Calculated properties

Task: estimate the PBEsol result for titanium dioxide (space group P4$_{2}$/nmc).
Answer: mean electronic relative permittivity 8.088, long-wavelength refractive index (mean over directions) 2.844 and birefringence (extraordinary less ordinary index) -0.447
Experiment gives TiO2 (anatase, I41/amd) a refractive index of 2.5612 (at 589.3 nm). Experiment gives TiO2 (phase not stated) a size of the birefringence of 0.287 (single crystal). Experiment gives TiO2 (rutile, P42/mnm) an electronic permittivity of 7.37 (weighted mean over directions).

Task: estimate the TPSS result for Si substituting for B in KBBF (KBe2BO3F2) (space group R32) (1 in 4).
Answer: computed widest gap near the Fermi level 2.333 eV and computed gap between filled and empty levels 2.116 eV
In the lab, undoped KBe2BO3F2 (R32) shows an optical gap of 9.7 eV (7 K, lowest).

Q: What does PBE+D3(BJ) give for a 2D sheet of niobium disulfide (space group R-3m) (1 monolayer)?
A: The mean distance to the nearest neighbour is 2.471 Å, the height between the outermost atoms is 3.099 Å and the lattice constant a is 3.335 Å.

Q: What does LDA give for a (11-20)-oriented surface of Zr$_{4}$C$_{3}$N (space group R-3m) (8.3 Å slab)?
A: The work function is 3.73 eV.

Q: What does PBE give for the (010) surface of BiSeCl (space group Pnma) (4.2 Å film)?
A: The ionization potential is 5.84 eV.

Task: estimate the PBEsol result for a (010)-oriented surface of intermetallic Ru$_{3}$Al (space group Immm) (4.3 Å slab).
Answer: surface energy 2.10 J/m²

Task: estimate the PET-MAD-S 1.6 (machine-learned potential) result for substitutional Si on the Ga site in Cu$_{2}$InGaO$_{4}$ (copper indium gallium oxide) (space group P-3m1) (on 1 of 4 sublattice sites).
Answer: substitution energy -0.11 eV

Task: estimate the PBEsol result for a (11-20)-oriented surface of Bi2Te3-type indium(III) telluride (6.4 Å slab).
Answer: surface energy 0.47 J/m²

Task: estimate the PBEsol result for a (11-20)-oriented surface of intermetallic CoPtCu (space group P3m1) (4.0 Å slab).
Answer: density of states within about 0.2 eV of the Fermi level 1.311 states/eV per atom, spin polarisation near the Fermi level -62.87 % and largest spin moment on one atom 1.966 μB

Task: estimate the PBEsol result for a neutral Ca vacancy in calcium cyanamide (space group C2/m) (biaxially strained by -0.5% in the (0001) plane, cell of 32 atoms) (remark: doubtful: the moment doesn't fit the electron count, so bands are partly filled on this k-mesh).
Answer: net spin moment of the cell 1.482 μB and largest spin moment on one atom 0.097 μB

Task: estimate the PBEsol result for a (010)-oriented surface of TiRuO$_{4}$ (titanium ruthenium oxide) (space group Cmmm) (6.6 Å slab).
Answer: mean distance to the nearest neighbour 1.870 Å, distance between the film's outermost nuclei 5.986 Å and shortest distance between two atoms 1.809 Å

Task: estimate the HSE06 result for neutral Te on the Ga site (site 2 of 3) in a sheet of gallium telluride (36-atom host supercell).
Answer: computed gap between filled and empty levels 0.843 eV, net spin moment of the cell 1 μB and largest spin moment on one atom 0.204 μB

Q: What does LDA give for Li$_{4}$B$_{2}$O$_{5}$ (space group C2/c) (remark: doubtful)?
A: The hole mass (harmonic mean over directions) is 3.123 m_e.

Q: What does AM05 give for TaGeSi (space group I4mm)?
A: The density of states within about 0.4 eV of the Fermi level is 0.266 states/eV per atom.

Task: estimate the PBE result for a (11-20)-oriented surface of ZnLa$_{2}$P$_{2}$Te (space group P-6m2) (4.6 Å slab).
Answer: ionization potential 4.81 eV

Task: estimate the PW91 result for a neutral Fe vacancy in B2 CoFe (space group Pm-3m) (32-atom host supercell) (remark: doubtful).
Answer: density of states within about 0.4 eV of the Fermi level 0.690 states/eV per atom and spin polarisation near the Fermi level -54.11 %